DFT results

1. LiNbO3-type ZnTiO3 (space group R3c), uniaxially strained by +1.2% along [0001]: rigid-ion Morse (force field) mean atomic volume 10.2 A^3/atom
2. S (space group P21/c), +2% biaxial strain in the (010) plane: PET-OMAD-S+D3(BJ) (machine-learned potential) (remark: doubtful: it relaxed to a cell whose proportions differ from the given one's by over 8%) mean atomic volume 21.3 A^3/atom; vs expt.: unstrained S (P21/c): volume 24.41 Å³/atom (diffraction)